First-principles data

formula  symmetry  case  method  remark  result  expt.
SnAu2MgSe4  I-4  -  HSE06  -  formation energy -0.5 eV atom⁻¹  -
Na3TaSe4  I-42m  on the lattice of Na3TaS4  PBEsol  -  average electron effective mass 0.91 m₀  -
Sn4Pd  Ccce  under uniaxial strain of +3% in the [100] direction  r2SCAN  -  cell volume per atom 24 A^3/atom  unstrained Sn4Pd (Ccce): volume 23.55 Å³/atom (diffraction)
PbCs2Te2  Ibam  biaxial ε∥ = +1.2%, (001) plane  HSE06  doubtful  direction-averaged hole mass mh (harmonic mean) 4.774 m₀  -